Calculated properties

TiZr2S2Se4 (space group C2/m), +2.25% biaxial strain in the (010) plane by r2SCAN+D3(BJ) => total energy per atom referenced to zero strain 6.156 meV/atom, average in-plane normal stress (+ tensile, − compressive) 1.783 GPa
tetragonal PtIrGe4 (space group P4/mmm) by MACE-MPA-0 (machine-learned potential) => formation energy per atom -0.3 eV/atom
orthorhombic AlGa3PAs3 (space group Amm2) by HISS => calculated Eg^dir 2.245 eV
trigonal HgB2C8N8 (space group P-3m1), biaxially strained by -1.5% in the (0001) plane by SCAN => calculated Eg^dir 5.016 eV
tetragonal ZnMgO2 (space group P-4m2), -4.5% biaxial (001) strain at constant perpendicular cell length by HSE06 => calculated Eg^dir 3.666 eV [experiment: ZnMgO2 (alloy, P63mc): band gap 4.5 eV (film)]
NaAlS2 (space group I-42d), on the lattice of AgAlS2 by PBEsol (remark: without LO-TO splitting) => highest optical phonon frequency at Γ 477 cm-1
monoclinic BiSn4Mg2As3 (space group Cm) by LDA => calculated band gap Eg 0.0 eV
cubic In2PtLi (space group Fm-3m) by PET-OMAD-S (machine-learned potential) => speed of sound (longitudinal, polycrystalline) 3.553 km s⁻¹, aggregate shear-wave velocity VS 1.630 km s⁻¹, elastic Debye temperature θD 211.6 K